DFT results

PBE predicts that NiSi3P4 (No. 5) has a calculated band gap Eg of 0.0 eV.
r2SCAN+rVV10 gives intermetallic Ca3Ac2Sn3 (No. 193) a theoretical density of 5.33 g cm⁻³, an E_compound − E_competing phases of 51 meV per atom, a cohesive energy per atom of 3.86 eV per atom and a DOS at the Fermi level of 0.13 per eV per atom.
PBEsol gives Ni4BeAl2Si3 (nickel beryllium aluminum silicide) (No. 156) a formation energy per atom of -0.5 eV per atom.
a learned potential, harmonic, on a structure that the potential relaxed and DFT didn't predicts that Sr4MnO5 (strontium manganese oxide) (No. 166) has a MLIP-predicted lowest ω_opt(Γ) (< 0 if imaginary) of 38 cm^-1, a highest Γ-point phonon frequency without LO-TO splitting (machine-learning potential) of 515 cm^-1, a lowest cell-doubling zone-boundary phonon frequency (MLIP, imaginary modes shown as negative) of 19 cm^-1 and a maximum phonon frequency (machine-learning potential) of 520 cm^-1.
DD-RSH-CAM with spin-orbit coupling gives Tl2TeCl6 (No. 225) a calculated minimum direct energy gap less the fundamental gap with the dielectric-dependent range-separated hybrid DD-RSH-CAM of 0.27 eV.
r²SCAN gives Li3B2O4F (P21) a magnetic moment per atom of 0.0 μB/atom.
r2SCAN+rVV10 gives Cs3Cr3Te4 (cesium chromium telluride) (No. 176) a theoretical density of 4.85 g cm⁻³, an E_compound − E_competing phases of 68 meV per atom and a cohesive energy per atom of 3.08 eV per atom.
PBE predicts that ordered Sr0.5Ca0.5 (No. 187) has a volume per atom of 49 Å³ per atom.
r2SCAN+U fit to orders predicts that Ba2MnScO5 (barium manganese scandium oxide) (No. 26) (transition: Néel) has a molecular-field Néel point (fit to ordered spin states) of 283 K, a Weiss constant from a fit to ordered spin states of 173 K, a magnon bandwidth from energy mapping of 65 meV and a spin-wave speed c from a spin model fitted to the energies of magnetic orderings of 6.7 km/s.
PBE predicts that TiBN (Cmcm) has a volume per atom of 9 Å³ per atom.
r²SCAN predicts that PtTiF6 (R-3) has a highest magnetic moment on any atom of 1.33 Bohr magnetons, a μ_0M_s of 0.00 T and an energy gain of the FM state over the most stable alternative spin configuration of -13.5 meV per magnetic atom.
Experimentally, MnO2 (P42/mnm) has an ordered moment of 2.34 μB (for Mn). r2SCAN+U gives MnO2 (P2/m) a highest magnetic moment on any atom of 2.71 Bohr magnetons, a μ_0M_s of 0.76 T and an energy gain of the FM state over the most stable alternative spin configuration of -13 meV per magnetic atom.